{"formula": "TaVO5", "sg": "Cc", "xc": "r2SCAN+U", "calculated bandgap [eV]": 2.73}
{"formula": "BeSe4Zn3", "sg": "P-4m2", "xc": "HSE06", "calculated bandgap [eV]": 2.67}
{"formula": "Ag3Cd4Ti2V7", "sg": "P4/mmm", "xc": "PBEsol", "calculated bandgap [eV]": 0.00}
{"formula": "BaInNbO6Ti", "sg": "R3m", "xc": "HSE06", "calculated bandgap [eV]": 0.87}
{"formula": "Ba5Sn6O15", "sg": "P-3m1", "xc": "HSE06", "calculated bandgap [eV]": 2.59}
{"formula": "ordered Sn0.5Ge0.5Te", "sg": "R3m", "xc": "HSE06", "calculated bandgap [eV]": 0.65}
{"formula": "Si20BC18N", "sg": "Pmm2", "xc": "HSE06", "calculated bandgap [eV]": 1.77}
{"formula": "hieratite (F6K2Si)", "expt.": "optical gap = 9.6 eV (powder, 7.3 K, exciton peak in synchrotron VUV luminescence excitation spectrum)", "xc": "HSE06", "calculated bandgap [eV]": 9.93}
{"formula": "Cu6HfITaTe7", "sg": "Cm", "xc": "HSE06", "calculated bandgap [eV]": 1.75}
{"formula": "Ba3Ir2O9", "sg": "P63/mmc", "xc": "r2SCAN", "calculated bandgap [eV]": 1.02}
{"formula": "BrCl3Na2Sn", "sg": "Imm2", "xc": "G0W0 with spin-orbit coupling", "calculated bandgap [eV]": 2.93}
{"formula": "O9Ta2Zn4", "sg": "P-3c1", "xc": "DD-RSH-CAM with spin-orbit coupling", "calculated bandgap [eV]": 6.07}
{"formula": "rock-salt CdTe", "expt.": "CdTe (phase not stated): band gap = 1.44 eV (298 K, one of two phases listed, phase not identified)", "xc": "HSE06", "calculated bandgap [eV]": 0.00}
{"formula": "BeS4Zn3", "sg": "P63mc", "xc": "HSE06", "calculated bandgap [eV]": 4.03}
{"formula": "AuRbS", "sg": "Cmcm", "xc": "r2SCAN", "calculated bandgap [eV]": 2.34}
{"formula": "CrF6Fe", "sg": "P312", "xc": "r2SCAN+U", "calculated bandgap [eV]": 2.36}
{"formula": "Br6ErMgRb", "sg": "P312", "xc": "HSE06", "remark": "4f levels left out", "calculated bandgap [eV]": 5.64}
{"formula": "B2F4", "sg": "P21/c", "xc": "HSE06", "calculated bandgap [eV]": 6.76}
{"formula": "Na3Al3Te2O12", "sg": "Ia-3d", "xc": "r2SCAN", "calculated bandgap [eV]": 3.75}
{"formula": "BaHg2Te4Zn", "sg": "I-42m", "xc": "HSE06", "calculated bandgap [eV]": 0.00}
{"formula": "Li4B3C5", "sg": "Pmm2", "xc": "PBEsol", "calculated bandgap [eV]": 0.00}
{"formula": "Al4N4OZn", "sg": "P63mc", "xc": "GW (G0W0 from r2SCAN)", "calculated bandgap [eV]": 5.27}
{"formula": "Ti10CuGa2Sb5", "sg": "Cm", "xc": "HSE06", "calculated bandgap [eV]": 0.00}
{"formula": "Cs6Sn6Tl6Zn", "sg": "R-3", "xc": "PBEsol", "calculated bandgap [eV]": 0.65}